Computed values

Crystal & Symmetry & Theory & Mean atomic volume [Å3/atom] & observed \\
\hline
Ga7AlP8 & F-43m & DFT-r2SCAN & 20 & - \\
Zr$_2$CuAs (zirconium copper arsenide) & P2$_1$/m, no. 11 & DFT-r2SCAN & 18 & - \\
Ca$_{16}$RhSi$_7$O$_{32}$ & P1, no. 1 & DFT-r2SCAN & 14 & - \\
Mg2VO3 & Immm & r²SCAN+U & 10 & - \\
La$_8$Ag$_7$CuO$_{16}$ (lanthanum silver copper oxide) & P$\bar{1}$, no. 2 & r²SCANh & 19 & - \\
AgBiTe$_2$ (silver bismuth telluride) & R$\bar{3}$m, no. 166 & r²SCAN+rVV10 & 29 & AgBiTe2 (P-3m1): volume 29.89 Å³/atom (diffraction) \\
La$_7$YSc$_8$O$_{24}$ (lanthanum yttrium scandium oxide) & Cm, no. 8 & DFT-HSE06 & 13 & - \\
B2 TiNi & - & DFT-r2SCAN & 13 & TiNi (P21/m): volume 13.64 Å³/atom (diffraction) \\
arsenopyrite-type RuSbTe & - & DFT-r2SCAN & 22 & - \\
Mn-Fe-Ga compound MnFeGa$_2$ & P4/mmm, no. 123 & DFT-r2SCAN & 13 & - \\
Mg$_2$Cd$_3$TeS$_4$ & I$\bar{4}$m2, no. 119 & DFT-r2SCAN & 26 & - \\
NaZr4Te8 & R-3m & DFT-r2SCAN & 34 & - \\